Interstitial O in Ti5AlBi3 in P63/mcm was studied in r²SCAN, where its O binding energy (one added atom) equals 2.88 eV, its volume change on inserting one O atom equals 16.8 Å^3 and its change in total cell magnetisation on addition of one oxygen atom equals 0.00 Bohr magnetons.
tetragonal La₃KS₂F₆ in P4mm, tetragonal was studied in r²SCAN, where its atomic volume equals 18.3 Å³ per atom.
the monoclinic HfB₄O₈ (310) surface in C2/c, monoclinic was studied in r²SCAN, where its surface energy σ equals 0.85 J/m2.
Within r²SCAN, Ti2Pd4Zn in I4/mmm is found to have an elastic shear modulus of 47 GPa and an E of 130 GPa.
In the lab, GdRbO2 (R-3m) shows a volume of 17.79 Å³/atom (diffraction). rhombohedral GdRbO₂ in R3̄m, rhombohedral was studied in r2SCAN+rVV10, where its atomic volume equals 17.5 Å³ per atom.
Within r2SCAN+rVV10, trigonal Sc₉CsTe₁₂ in P3̄1m, trigonal (remark: the magnetic order is undecided) is found to have a total magnetic moment per atom of 0.03 μ_B/atom.
Within HSE, triclinic GaZn₃AgS₅ in P1, triclinic is found to have a calculated Eg^dir of 2.80 eV, a bandgap calculated with spin–orbit coupling (SOC) of 2.79 eV, a theoretical density of 4.28 g/cm³ and an energy above the convex hull of competing phases of 12 meV atom⁻¹.
triclinic H₉O₄₉PbFe₅S₁₂ in P1, triclinic was studied in r2SCAN+U+rVV10 (remark: the magnetic order is undecided), where its largest site-resolved magnetic moment equals 4.06 Bohr magnetons, its saturation magnetic polarisation Js equals 0.06 T and its magnetic energy difference ΔE = E_other − EFM (lowest-energy other order) equals -4 meV per magnetic atom.
the hexagonal Ni₅FeGe₃ (101̄0) surface in P6₃/mcm, hexagonal was studied in r²SCAN, where its WF equals 4.85 eV.
Within r²SCAN, LiSrNi in P-62m is found to have an atomic volume of 22.6 Å³ per atom.
hexagonal GaPtTi in P6₃/mmc, hexagonal was studied in r²SCAN, where its total magnetic moment per atom equals 0.00 μ_B/atom.
Within r²SCAN, monoclinic NbTi₅C₆ in C2/m, monoclinic is found to have a theoretical density of 5.42 g/cm³, an energy above the convex hull of competing phases of -3 meV atom⁻¹, a cohesive energy (E_coh) of 7.24 eV/atom and a Fermi-level density of states of 0.19 per eV per atom.
MgHgGeTe4 in I-4 was studied in HSE, where its calculated bandgap energy equals 1.39 eV.
Within r²SCAN, trigonal AuCa₂C₆ in P3̄m1, trigonal is found to have an atomic volume of 14.2 Å³ per atom.
tetragonal Li₁₆Ca₈Si₇O₃₂ in I4̄2m, tetragonal was studied in HSE, where its calculated Eg^dir equals 5.26 eV, its theoretical density equals 2.86 g/cm³ and its energy above the convex hull of competing phases equals 72 meV atom⁻¹.
the monoclinic W₂HfCaN₆ (110) surface in C2/c, monoclinic was studied in r²SCAN, where its surface energy σ equals 1.11 J/m2.
rhombohedral BaThB₂O₆ in R3̄, rhombohedral was studied in GGA-PBEsol, where its theoretical density equals 5.47 g/cm³ and its energy above the convex hull of competing phases equals 69 meV atom⁻¹.
Within r2SCAN+rVV10, monoclinic GeSiAs in C2/m, monoclinic is found to have an atomic volume of 23.7 Å³ per atom.
the monoclinic RhAcSi₃ (112) surface in C2/m, monoclinic was studied in r²SCAN, where its WF equals 3.58 eV.
Within r²SCAN, the tetragonal CuPd₂Lu₅ (112) surface in I4/mcm, tetragonal is found to have a surface energy σ of 1.19 J/m2.
rhombohedral Nb₃BiAg₃Na₉O₁₆ in R3m, rhombohedral was studied in r²SCAN, where its elastic shear modulus equals 32 GPa and its E equals 84 GPa.
hexagonal CoLuO₃ in P6₃cm, hexagonal was studied in r2SCAN+U, where its bulk modulus K equals 169 GPa.
tetragonal CoGeTeO₆ in P4₂nm, tetragonal was studied in r2SCAN+U (remark: the crystal is unstable), where its ΔE for O₂ release equals 2.18 eV per molecule.
Within r²SCAN, tetragonal IrMg₂B₂ in P4/mbm, tetragonal is found to have an atomic volume of 11.8 Å³ per atom.